TaSe3 in Pnma by optB86b-vdW => average volume per atom 21 Å^3/atom
K3Zn7TlSn6Sb10 in R3c by HSE06 => average volume per atom 31 Å^3/atom
Ta5C4S2 in R-3m by r²SCAN+D4 => average volume per atom 13 Å^3/atom
CuNiTe2 in P-3m1 by r2SCAN => average volume per atom 19 Å^3/atom
PtSnS3 in Pnma by r²SCAN+rVV10 => average volume per atom 21 Å^3/atom
Co3Mn3Ge2Te4 in P-6m2 by r2SCAN => average volume per atom 21 Å^3/atom
cubic K2Cd2(SO4)3 by HSE06 => average volume per atom 15 Å^3/atom; vs experimental value: K2Cd2(SO4)3 (P212121): volume 14.04 Å³/atom (diffraction)
C15 LaRh2 by r2SCAN => average volume per atom 19 Å^3/atom; vs experimental value: volume 18.49 Å³/atom (diffraction)
LiIn2 in Immm by r2SCAN => average volume per atom 22 Å^3/atom
MnCu7 in C2/m by r2SCAN => average volume per atom 12 Å^3/atom
YZr2Ni3InBi2 in Imm2 by r²SCAN+rVV10 => average volume per atom 20 Å^3/atom
ScHf2Ir2PtBiSb2 in Imm2 by r2SCAN => average volume per atom 21 Å^3/atom